Simulation summary

With GW (G0W0@LDA), we obtain for tetragonal HfO2 (+1.5% (001) biaxial strain) a computed smallest direct gap of 6.352 eV. Measurements on unstrained HfO2 (phase not stated) find a smallest direct gap of 5.9 eV.

With WC, we obtain for Ga3Al4As7 (space group R3m, rhombohedral) (R3m site ordering, fraction of unlike pairs = 14%) a computed smallest direct gap of 0.652 eV.

With DFT (LDA), we obtain for ordered InSe0.5S0.5 (space group P21/m, monoclinic) a computed smallest direct gap of 1.068 eV.

Calculations on PbZn2S2Se (space group P3m1, trigonal) with HSEsol yield a computed smallest direct gap of 1.361 eV.

With GW (G0W0@PBE), we obtain for ordered Cd0.25Hg0.25Zn0.5S (space group P3m1, trigonal) a computed smallest direct gap of 1.229 eV.

With DFT-PBE, we obtain for ordered Ge1.5Si1.5N4 (space group P-6, hexagonal) a computed smallest direct gap of 2.848 eV.

Calculations on Pb2ZrSnO6 (space group P4/mmm, tetragonal) (keeping the Ba2ZrSnO6 lattice) with HSE06@PBE yield a computed smallest direct gap of 3.445 eV.

With SCAN, we obtain for Cs2HgO2 (space group I4/mmm, tetragonal) (+1% (001) biaxial strain) a computed smallest direct gap of 2.552 eV.

Calculations on GaAl3O6 (space group Cm) (+1.6% uniaxial strain along [001]) with DFT-PBEsol yield a computed smallest direct gap of 4.049 eV. When GaAl3O6 (alloy, R-3c) is measured, the band gap is 7.88 eV (film, XPS energy-loss onset).

With optB86b-vdW, we obtain for LaScO3 (space group P3m1, trigonal) (at a pressure of 4 GPa) a computed smallest direct gap of 3.838 eV. Measurements on LaScO3 (Pnma) at ambient pressure find a band gap of 6.0 eV (onset of optical conductivity).

With GW (G0W0@PBE), we obtain for BaC2 (space group C2/c, monoclinic) a computed smallest direct gap of 4.010 eV.

Calculations on ordered Mg0.5Zn0.5O (space group Cm, monoclinic) with HSE06@PBE yield a computed smallest direct gap of 3.586 eV. When Mg0.5Zn0.5O (alloy, P63mc) is measured, the band gap is 4.5 eV (film).

With HSE03, we obtain for wurtzite ZnS (space group P63mc, hexagonal) a computed smallest direct gap of 3.313 eV. Measurements on it find a band gap of 3.91 eV (2H, 2 K, gap at Gamma).

Calculations on Ga2S3 (space group R-3c, rhombohedral) with DFT-HSE06 yield a computed smallest direct gap of 1.443 eV. When Ga2S3 (monoclinic, Cc) is measured, the band gap is 3.05 eV (single crystal, 300 K, thermoreflectance).

With DFT-HSE06, we obtain for cubic perovskite SrTiO3 a computed smallest direct gap of 3.673 eV. Experimentally, it has a smallest direct gap of 3.77 eV (cubic perovskite, single crystal, 300 K, spectroscopic ellipsometry).

With PBE0@PBE, we obtain for ordered ZnIn0.5Ga1.5O4 (space group R-3m, rhombohedral) a computed smallest direct gap of 4.446 eV.

With HSE06+D3(BJ), we obtain for MgGeCS (space group Pmm2, orthorhombic) a computed smallest direct gap of 1.514 eV.

With DFT-HSE06, we obtain for Ba2ScNbO6 (space group Pmm2) a computed smallest direct gap of 2.660 eV.

With DFT-PBEsol, we obtain for GaAl2P3 (space group I-4m2, tetragonal) (-1% (100) biaxial strain) a computed smallest direct gap of 1.621 eV.

Calculations on SrLuGaO4 (space group I4mm, tetragonal) with HSE06@PBE yield a computed smallest direct gap of 5.357 eV.

With HSE06@PBE, we obtain for ordered W0.5Mo0.5O3 (space group Fm-3m, cubic) (-1.2% (001) biaxial strain) a computed smallest direct gap of 1.477 eV.

With PBE0, we obtain for BaCd2P2 (space group P-3m1) (-0.5% biaxial strain in the (11-20) plane) a computed smallest direct gap of 1.926 eV. Experiment gives unstrained BaCd2P2 (P-3m1) a band gap of 1.46 eV (powder, photoluminescence).

Calculations on BaCaSn2O6 (space group P4/mmm) with HSE06@PBE yield a computed smallest direct gap of 3.785 eV.

With GW (G0W0@PBE), we obtain for ScCu2InO4 (space group P-3m1, trigonal) (+2% (0001) biaxial strain) a computed smallest direct gap of 2.128 eV.

With PW91, we obtain for ZnSe (+1% (001) biaxial strain) a computed smallest direct gap of 1.035 eV. Experiment gives unstrained ZnSe (F-43m) a band gap of 2.8 eV (0 K).

With HSE06@PBE, we obtain for rutile-type SiO2 a computed smallest direct gap of 7.694 eV. In experiments on it, the optical gap is 8.75 eV (single crystal, 290 K, optical absorption threshold).

With DFT-PBEsol, we obtain for vacancy-ordered double perovskite Cs2HfI6 (+3% (110) biaxial strain, out-of-plane dimension fixed) a computed smallest direct gap of 2.092 eV.

Calculations on OsPb (space group P213) with DFT-r2SCAN (remark: doubtful: the gap is so narrow that the bands may be crossed or inverted) yield a computed smallest direct gap of 0.207 eV.

With DFT-PBE, we obtain for AlBNP (space group P-6m2) (-1% uniaxial strain along [11-20]) (remark: doubtful: the gap is so narrow that the bands may be crossed or inverted) a computed smallest direct gap of 0.454 eV.

Calculations on TlAg2I3 (space group Cmcm, orthorhombic) with HSE06@PBE yield a computed smallest direct gap of 2.942 eV.

With GW (G0W0@PBE), we obtain for ordered Mg0.75Zn0.25O (space group Pm-3m, cubic) (-1% (001) biaxial strain) a computed smallest direct gap of 5.247 eV.

Calculations on ordered Hg0.25Cd0.75S0.5Se0.5 (space group Pmm2, orthorhombic) with DFT-PBEsol yield a computed smallest direct gap of 0.252 eV.